DFT results

GGA-PBE run on FeTeS (P2_1/c) finished: G_VRH = 70.07 GPa, Young's modulus E in the Hill approximation = 173.7 GPa, isotropic Poisson ratio (VRH) = 0.239, longitudinal sound speed in the polycrystalline material = 5.444 km s⁻¹, polycrystalline transverse sound velocity = 3.188 km s⁻¹, θD from the mean sound velocity = 406.9 K
SevenNet-l3i5 (machine-learned potential) run on ordered MgIn0.5Ga1.5O4 (R-3m) finished: G_VRH = 65.86 GPa, Young's modulus E in the Hill approximation = 172.5 GPa, second-order elastic constant C11 = 249.3 GPa, second-order elastic constant C12 = 105.2 GPa, second-order elastic constant C13 = 91.25 GPa, second-order elastic constant C33 = 284.6 GPa
PET-OMat-S (machine-learned potential) run on CoAl7 (P2/m) finished: G_VRH = 24.63 GPa, Young's modulus E in the Hill approximation = 67.81 GPa, isotropic Poisson ratio (VRH) = 0.377, longitudinal sound speed in the polycrystalline material = 6.057 km s⁻¹, polycrystalline transverse sound velocity = 2.693 km s⁻¹, θD from the mean sound velocity = 365.6 K
PET-OMat-S+D3(BJ) (machine-learned potential) run on Bi2BrI5 (Cm) finished: G_VRH = 5.71 GPa, Young's modulus E in the Hill approximation = 14.44 GPa, isotropic Poisson ratio (VRH) = 0.264
SevenNet-0 (machine-learned potential) run on Zn3S2Te (R3) finished: G_VRH = 18.74 GPa, Young's modulus E in the Hill approximation = 50.60 GPa, second-order elastic constant C11 = 82.80 GPa, second-order elastic constant C12 = 47.14 GPa, second-order elastic constant C13 = 38.76 GPa, second-order elastic constant C33 = 92.45 GPa
GGA-PBEsol run on zinc-blende InSb (F-43m) (remark: doubtful: the k-mesh, or the interpolation on it, may be too coarse) finished: G_VRH = 13.10 GPa, Young's modulus E in the Hill approximation = 35.64 GPa, second-order elastic constant C11 = 56.34 GPa, second-order elastic constant C12 = 35.76 GPa, second-order elastic constant C44 = 15.39 GPa, isotropic Poisson ratio (VRH) = 0.361; vs lab value: shear modulus 24.2 GPa (zincblende, isotropic polycrystal average), Young's modulus 61.9 GPa (zincblende, isotropic polycrystal average), C11 67.2 GPa (single crystal, 298 K, adiabatic), C12 37.4 GPa (cubic), C44 31.32 GPa (single crystal, 0 K, ultrasonic pulses), Poisson's ratio 0.298 (isotropic average of measured elastic constants)
GGA-PBE run on ScAl3N4 (Pm-3m) finished: G_VRH = 182.5 GPa, Young's modulus E in the Hill approximation = 432.1 GPa, energy of mixing ΔE_mix (reference states: ScN and AlN, both in space group Fm-3m) = 158.4 meV/atom, isotropic Poisson ratio (VRH) = 0.184, longitudinal sound speed in the polycrystalline material = 10.82 km s⁻¹, polycrystalline transverse sound velocity = 6.736 km s⁻¹
r2SCAN+D3(BJ) run on aluminum antimonide finished: G_VRH = 32.59 GPa, Young's modulus E in the Hill approximation = 82.33 GPa, second-order elastic constant C11 = 87.97 GPa, second-order elastic constant C12 = 42.90 GPa, second-order elastic constant C44 = 41.73 GPa, isotropic Poisson ratio (VRH) = 0.263; vs lab value: shear modulus 31.1 GPa (zincblende, isotropic polycrystal average), Young's modulus 83 GPa (polycrystal, 298 K), C11 87.69 GPa (zinc blende, 300 K), C12 44.2 GPa (300 K), C44 41.55 GPa (sphalerite, 300 K, ultrasonic wave propagation), Poisson's ratio 0.33 (zincblende)
GGA-PBEsol run on Cu2GaAlO4 (P-3m1) finished: G_VRH = 70.60 GPa, Young's modulus E in the Hill approximation = 186.6 GPa, second-order elastic constant C11 = 267.9 GPa, second-order elastic constant C12 = 82.59 GPa, second-order elastic constant C13 = 102.6 GPa
PET-OMat-S (machine-learned potential) run on Ga3AlN3P (P3m1) finished: G_VRH = 73.04 GPa, Young's modulus E in the Hill approximation = 184.0 GPa, second-order elastic constant C11 = 217.8 GPa, second-order elastic constant C12 = 77.67 GPa, second-order elastic constant C13 = 68.40 GPa, second-order elastic constant C33 = 290.1 GPa
SevenNet-0 (machine-learned potential) run on CoNiCu2 (I-4m2) finished: G_VRH = 45.55 GPa, Young's modulus E in the Hill approximation = 125.2 GPa, second-order elastic constant C11 = 212.8 GPa, second-order elastic constant C12 = 146.1 GPa, second-order elastic constant C13 = 147.7 GPa, second-order elastic constant C33 = 196.1 GPa
MACE-MPA-0 (machine-learned potential) run on CuAu7 (Fm-3m) finished: G_VRH = 22.22 GPa, Young's modulus E in the Hill approximation = 63.13 GPa, second-order elastic constant C11 = 151.2 GPa, second-order elastic constant C12 = 123.5 GPa, second-order elastic constant C44 = 30.48 GPa, isotropic Poisson ratio (VRH) = 0.421
PET-OMat-S+D3(BJ) (machine-learned potential) run on YInScAlN4 (P2/m) finished: G_VRH = 109.0 GPa, Young's modulus E in the Hill approximation = 273.8 GPa, max. Γ phonon freq. (computed cell) = 618.6 1/cm, isotropic Poisson ratio (VRH) = 0.256, longitudinal sound speed in the polycrystalline material = 7.477 km s⁻¹, polycrystalline transverse sound velocity = 4.281 km s⁻¹
SevenNet-l3i5 (machine-learned potential) run on AgHg3Li12 (Pm-3m) finished: G_VRH = 6.95 GPa, Young's modulus E in the Hill approximation = 18.81 GPa, max. Γ phonon freq. (computed cell) = 321.5 1/cm, energy of mixing ΔE_mix (reference states: HgLi3 and AgLi3, both in space group Fm-3m) = 4.549 meV/atom, isotropic Poisson ratio (VRH) = 0.352
GGA-PBEsol run on YSc3Pt4Bi4 (P-43m) finished: G_VRH = 46.70 GPa, Young's modulus E in the Hill approximation = 122.3 GPa, max. Γ phonon freq. (computed cell) = 218.5 1/cm, energy of mixing ΔE_mix (reference states: YPtBi and ScPtBi, both in space group F-43m) = 7.390 meV/atom, isotropic Poisson ratio (VRH) = 0.310, longitudinal sound speed in the polycrystalline material = 3.904 km s⁻¹
MACE-MPA-0 (machine-learned potential) run on YTaMoW3 (R3m) finished: G_VRH = 66.08 GPa, Young's modulus E in the Hill approximation = 179.2 GPa, max. Γ phonon freq. (computed cell) = 202.0 1/cm, energy of mixing ΔE_mix (reference states: YTaW4 and YTaMo4, both in space group F-43m) = 3.040 meV/atom, isotropic Poisson ratio (VRH) = 0.356, longitudinal sound speed in the polycrystalline material = 4.646 km s⁻¹
PET-MAD-S 1.6 (machine-learned potential) run on Sr2PdAu3Ge4 (C222) finished: G_VRH = 25.39 GPa, Young's modulus E in the Hill approximation = 68.08 GPa, max. Γ phonon freq. (computed cell) = 204.0 1/cm, energy of mixing ΔE_mix (reference states: SrPd2Ge2 and SrAu2Ge2, both in space group I4/mmm) = 0.272 meV/atom, isotropic Poisson ratio (VRH) = 0.341, longitudinal sound speed in the polycrystalline material = 3.378 km s⁻¹
MACE-MPA-0 (machine-learned potential) run on Ga3PAsSb (P3m1) finished: G_VRH = 29.79 GPa, Young's modulus E in the Hill approximation = 76.34 GPa, second-order elastic constant C11 = 98.85 GPa, second-order elastic constant C12 = 35.27 GPa, second-order elastic constant C13 = 33.63 GPa, second-order elastic constant C33 = 122.3 GPa
PET-MAD-S 1.6 (machine-learned potential) run on MgLu2 (R32) finished: G_VRH = 12.04 GPa, Young's modulus E in the Hill approximation = 33.10 GPa, second-order elastic constant C11 = 59.79 GPa, second-order elastic constant C12 = 49.50 GPa, second-order elastic constant C13 = 21.11 GPa, second-order elastic constant C33 = 91.65 GPa
PET-OMAD-S (machine-learned potential) run on Ga6P3Sb2As (C2) finished: G_VRH = 37.00 GPa, Young's modulus E in the Hill approximation = 93.12 GPa, max. Γ phonon freq. (computed cell) = 336.2 1/cm, energy of mixing ΔE_mix (reference states: Ga2PSb and Ga2PAs, both in space group P-4m2) = 3.954 meV/atom, isotropic Poisson ratio (VRH) = 0.258, Vickers hardness (empirical model) = 5.587 GPa
PET-MAD-S 1.6 (machine-learned potential) run on ordered Cd0.75Hg0.25Te (P-43m) finished: G_VRH = 9.06 GPa, Young's modulus E in the Hill approximation = 25.17 GPa, energy of mixing ΔE_mix (reference states: HgTe and CdTe, both in space group F-43m) = 1.209 meV/atom, isotropic Poisson ratio (VRH) = 0.389, longitudinal sound speed in the polycrystalline material = 2.840 km s⁻¹, polycrystalline transverse sound velocity = 1.212 km s⁻¹
PET-OMAD-S (machine-learned potential) run on ZrSn3C4 (P-43m) finished: G_VRH = 56.37 GPa, Young's modulus E in the Hill approximation = 147.9 GPa, max. Γ phonon freq. (computed cell) = 685.6 1/cm, energy of mixing ΔE_mix (reference states: ZrC and SnC, both in space group F-43m) = 68.24 meV/atom
PET-OMat-S (machine-learned potential) run on Co3PtSi4 (R3) finished: G_VRH = 75.15 GPa, Young's modulus E in the Hill approximation = 201.0 GPa, second-order elastic constant C11 = 306.2 GPa, second-order elastic constant C12 = 154.4 GPa, second-order elastic constant C13 = 146.5 GPa, second-order elastic constant C33 = 348.2 GPa
SevenNet-0 (machine-learned potential) run on SrPbTi2O6 (Fm-3m) finished: G_VRH = 91.58 GPa, Young's modulus E in the Hill approximation = 232.1 GPa, max. Γ phonon freq. (computed cell) = 784.1 1/cm, isotropic Poisson ratio (VRH) = 0.267, longitudinal sound speed in the polycrystalline material = 6.649 km s⁻¹, polycrystalline transverse sound velocity = 3.749 km s⁻¹
PET-OMat-S+D3(BJ) (machine-learned potential) run on ordered AlP0.75As0.25 (R3m) finished: G_VRH = 44.77 GPa, Young's modulus E in the Hill approximation = 114.0 GPa, second-order elastic constant C11 = 152.5 GPa, second-order elastic constant C12 = 54.16 GPa, second-order elastic constant C13 = 44.70 GPa, second-order elastic constant C33 = 163.4 GPa
PET-OMAD-S (machine-learned potential) run on TaNb4VN6 (Amm2) finished: G_VRH = 174.4 GPa, Young's modulus E in the Hill approximation = 438.2 GPa, max. Γ phonon freq. (computed cell) = 681.0 1/cm, energy of mixing ΔE_mix (reference states: TaNb5N6 and TaV5N6, both in space group P-62m) = 18.62 meV/atom, isotropic Poisson ratio (VRH) = 0.256, longitudinal sound speed in the polycrystalline material = 7.524 km s⁻¹
MACE-MPA-0 (machine-learned potential) run on Al2In2GaP3As2 (Pm) finished: G_VRH = 32.65 GPa, Young's modulus E in the Hill approximation = 85.35 GPa, max. Γ phonon freq. (computed cell) = 410.5 1/cm, energy of mixing ΔE_mix (reference states: In4GaP3As2 and Al4GaP3As2, both in space group R3m) = 8.235 meV/atom, isotropic Poisson ratio (VRH) = 0.307, Vickers hardness (empirical model) = 4.930 GPa
PET-MAD-S 1.6 (machine-learned potential) run on ordered Ta0.5Nb0.5As0.75P0.25 (P1) finished: G_VRH = 94.97 GPa, Young's modulus E in the Hill approximation = 238.5 GPa, max. Γ phonon freq. (computed cell) = 342.0 1/cm, energy of mixing ΔE_mix (reference states: Nb4As3P and Ta4As3P, both in space group C2) = 0.629 meV/atom, isotropic Poisson ratio (VRH) = 0.256, longitudinal sound speed in the polycrystalline material = 5.443 km s⁻¹
GGA-PBE run on ordered In0.75Ga0.25Sb (P-43m) (remark: doubtful: the k-mesh, or the interpolation on it, may be too coarse) finished: G_VRH = 14.84 GPa, Young's modulus E in the Hill approximation = 39.42 GPa, isotropic Poisson ratio (VRH) = 0.329, Vickers hardness (empirical model) = 2.240 GPa, longitudinal sound speed in the polycrystalline material = 3.291 km s⁻¹, polycrystalline transverse sound velocity = 1.662 km s⁻¹
GFN1-xTB (tight binding) run on ordered W0.5Mo0.5S1.75Se0.25 (P3m1) (remark: doubtful: it relaxed to a cell whose proportions differ from the given one's by over 8%) finished: G_VRH = 30.24 GPa, Young's modulus E in the Hill approximation = 77.20 GPa, second-order elastic constant C11 = 174.6 GPa, second-order elastic constant C12 = 37.06 GPa
GGA-PBE run on Li2PdH4 (I4/mmm) finished: G_VRH = 11.60 GPa, Young's modulus E in the Hill approximation = 31.01 GPa, second-order elastic constant C11 = 86.83 GPa, second-order elastic constant C12 = 6.62 GPa, second-order elastic constant C13 = 8.08 GPa
PET-OMat-S+D3(BJ) (machine-learned potential) run on Cd4ZnHgSSe5 (P1) finished: G_VRH = 15.40 GPa, Young's modulus E in the Hill approximation = 42.06 GPa, max. Γ phonon freq. (computed cell) = 275.9 1/cm, energy of mixing ΔE_mix (reference states: Cd4Hg2SSe5 and Cd4Zn2SSe5, both in space group Cm) = -1.813 meV/atom, isotropic Poisson ratio (VRH) = 0.365, longitudinal sound speed in the polycrystalline material = 3.531 km s⁻¹